Crystal	Space group	Case	Method	Result	observed
CaMg₃Ni₂	P6/mmm	-	r2SCAN meta-GGA	plasma frequency 4.62 eV; Fermi-surface rms average of v_F 5.35 ×10⁵ m/s; bulk resistivity × electron mean free path 13.1 ×10⁻¹⁶ Ω m²; lowest free-carrier plasma energy 3.88 eV; maximum plasma frequency 5.81 eV; ρλ product along the best axis 9.19 ×10⁻¹⁶ Ω m²	-
H-type lanthanum disilicate	-	-	r2SCAN meta-GGA	average Bader volume per La atom 18.2 Å3; average Bader volume per Si atom 2.8 Å3; average Bader volume per O atom 14.8 Å3	-
La2Au5Al8Si2	Cmmm	-	r2SCAN meta-GGA	bandwidth of hyperbolic dispersion 0.00 eV; ⟨ε_2^inter⟩ (800–2500 nm) 37	-
ZrCoZnIn	F4̄3m	-	HSE06 hybrid DFT	calculated electronic band gap 0.00 eV	-
molybdenum dinitride (MoN₂)	P6̄m2	-	r2SCAN meta-GGA	K_0 349 GPa	MoN2 (3-layer polytype, R3m): bulk modulus = 77 GPa (powder, 300 K, synchrotron XRD in diamond-anvil cell)
LaZnSn	P6₃/mmc	-	r2SCAN meta-GGA	absorptive part of the interband relative permittivity at 3 eV 16; absorptive part of the interband relative permittivity at 5 eV 9.8	-
CoSb₃(PO₄)₆	P1	121Sb Mössbauer spectrum	r2SCAN meta-GGA	⟨δ⟩ relative to InSb 9.79 mm/s	-
URuSb₂	P4/nmm	-	r2SCAN meta-GGA	calculated electronic band gap 0.00 eV	-
ZrH2I2Br2	C2/m	-	HSE06 hybrid DFT	calculated minimum direct band gap 1.96 eV; calculated band gap with SOC 1.73 eV; calculated lowest direct bandgap including spin-orbit interaction 1.83 eV	-
LaMg₂Au₂Sn₂	R3̄m	-	r2SCAN meta-GGA	11 component of the elastic stiffness tensor in Voigt notation 159 GPa; 12 component of the elastic stiffness tensor in Voigt notation 52.1 GPa; 13 component of the elastic stiffness tensor in Voigt notation 39.9 GPa; 33 component of the elastic stiffness tensor in Voigt notation 101 GPa; 44 component of the elastic stiffness tensor in Voigt notation 25.5 GPa; 14 component of the elastic stiffness tensor in Voigt notation 29.4 GPa	-
TlAgTcBr₆	P312	-	r2SCAN+rVV10	site-averaged Tc spin moment (incl. induced contributions) 3 Bohr magnetons	-
CsTl₅Bi₂	Immm	-	r2SCAN+rVV10	plasma frequency 2.94 eV; Fermi-surface rms average of v_F 5.50 ×10⁵ m/s; bulk resistivity × electron mean free path 33.1 ×10⁻¹⁶ Ω m²; lowest free-carrier plasma energy 2.86 eV; maximum plasma frequency 3.02 eV; ρλ product along the best axis 31.3 ×10⁻¹⁶ Ω m²	-